Calculated properties

- cubic GePtSr (0 0 1) [P213], 6.6 Å thick: MS1 workfunction 3.2 eV
- monoclinic In2Mg (0 1 0) [Cm], 8.4 Å thick: WC workfunction 3.4 eV
- tetragonal Al4HfTi2 (1 0 1) [I4/mmm], 12.4 Å thick: r2SCAN workfunction 4.5 eV
- Ag2Nb3Se6Te [Amm2], (010) surface, 5.1 Å film: PBEsol workfunction 4.6 eV
- MoRhP [Pnma], (010) surface, 7.8 Å film: r2SCAN workfunction 4.7 eV
- rhombohedral zirconium ditelluride [R-3m], nanosheet, 1 monolayer: r2SCAN+D3(BJ) workfunction 4.9 eV
- tetragonal B2IrLa2N2Rh (0 0 1) [P-4m2], 7.5 Å thick: PBEsol workfunction 2.1 eV
- HfTi2VSe8 [P2/m], sheet, 1 layer: HSE06+D3(BJ) (remark: doubtful) workfunction 5.8 eV
- hexagonal N3RuTa2 (10-10) [P-62m], 4.4 Å thick: WC workfunction 4.4 eV
- Co6TaTi5, slab cut parallel to the (010) plane, ≈12-Å-thick layer, film plane {110} in the underlying cubic frame, outermost Co exchanged for Ir: r2SCAN (remark: doubtful) workfunction 4.5 eV
- PtS4Se2Ta2, nanosheet: r2SCAN (remark: doubtful) workfunction 5.3 eV
- trigonal Fe3Ga2Nb (10-10) [P-3m1], 7.1 Å thick: HSE06 (remark: doubtful) workfunction 4.0 eV
- hexagonal LaSi3Ta (11-20) [P63/mmc], 12.4 Å thick: PBEsol workfunction 4.4 eV
- Ta2AuAl [P4mm], (110) surface, 10.1 Å film: WC workfunction 4.2 eV
- cubic GaLiPtZr (1 1 0) [F-43m], 6.7 Å thick: r2SCAN workfunction 3.3 eV
- HfSe3Te3Zr2, Sb substitutional on Te (Sb_Te) (site 3 of 3) in a sheet, on 1 of 9 sublattice sites: HSE06 (remark: doubtful) workfunction 5.4 eV
- tetragonal Au2NiZn (1 1 0) [P4mm], 6.0 Å thick: PBEsol workfunction 5.0 eV
- TiPdSi [P-62m], (10-10) surface, 9.2 Å film: PBEsol workfunction 4.5 eV
- tolbachite (copper(II) chloride) [C2/m], nanosheet, 3 ML: rev-vdW-DF2 workfunction 6.7 eV
- Si4C [R-3m], (11-20) surface, 7.0 Å film: vdW-DF3-opt2 workfunction 4.7 eV
- Hf2Sn, (001) film, about 14 Å thick: TM workfunction 4.0 eV
- rhombohedral Co3Mn (0001) [R-3m], 3.9 Å thick: r2SCAN+SOC workfunction 4.7 eV
- SrAg4Ge2 [Cmmm], (100) surface, 6.6 Å film: r2SCAN workfunction 3.9 eV
- triclinic NbTa4Ti2 (0 1 0) [P-1], 18.3 Å thick: r2SCAN+D3(BJ)-ATM workfunction 4.0 eV
- 1T-tantalum disulfide [P-3m1], nanosheet, 1 monolayer: vdW-DF-cx workfunction 5.2 eV [experiment: TaS2 (P-3m1): work function = 5.2 eV]
- Co [P6/mmm], (0001) surface, 10.4 Å film: PBEsol workfunction 4.3 eV [experiment: Co (P63/mmc): work function = 5.2 eV (single crystal, (0001) face, angle-resolved photoemission)]
- hexagonal AuSiY (11-20) [P-6m2], 8.5 Å thick: HSE06 workfunction 3.9 eV
- MgPd2As [Cmcm], (001) surface, 3.6 Å film: r2SCAN (remark: doubtful) workfunction 4.3 eV
- Y4AuAl3 [P4/mmm], (110) surface, 12.6 Å film: rev-vdW-DF2 workfunction 3.8 eV
- hexagonal CaCu2Si (10-10) [P63/mmc], 3.5 Å thick: r2SCAN workfunction 3.3 eV
- tetragonal AgNi2Zr2 (1 0 0) [P4/mbm], 10.5 Å thick: EV93 workfunction 3.1 eV
- rhombohedral AgCu2Sn4 (10-11) [R-3m], 3.7 Å thick: HSE06 workfunction 4.3 eV